Formula & Space group & System & Method & Remark & Valence band maximum below the vacuum level [eV] & experimental value \\
\hline
GeBiSbTe3Se & - & 2D sheet & HSE06@PBE & - & 5.31 & - \\
rhombohedral SnZnTe2 & R3m & 2D sheet, 2 layers & PBE0@PBE & doubtful & 4.89 & - \\
tetragonal PbSnO2 & P4mm & 2D sheet, 3 layers & rev-vdW-DF2 & doubtful & 5.60 & - \\
rhombohedral Ga3P3H2 & R3m & 2D sheet, 1 layer & HSE06 & doubtful & 4.00 & - \\
GaN & - & (10-10) film, about 14 Å thick & r2SCAN & - & 5.89 & - \\
zinc-blende ZnSe & F-43m & (110) surface, 17.9 Å film & PBEsol & - & 5.65 & ionisation energy 6.82 eV ((110) face) \\
(11-20) rhombohedral ZnSiN2 surface & R-3m & 8.5 Å film & PBE & - & 5.33 & - \\
(11-20) rhombohedral KLuF4 surface & R-3m & 5.9 Å film & HSE06 & - & 9.95 & - \\
(11-20) trigonal MgCdS2 surface & P3m1 & 8.2 Å film & LAK & - & 6.74 & - \\
SnSi3S4Se4 & - & 2D sheet & PBE & doubtful & 5.99 & - \\
(110) antifluorite Mg2Si surface & - & 9.0 Å film & HSE06 & - & 4.12 & - \\
Al2Se3 & Cc & (010) surface, 13.4 Å film & PBE0@PBE & - & 7.06 & - \\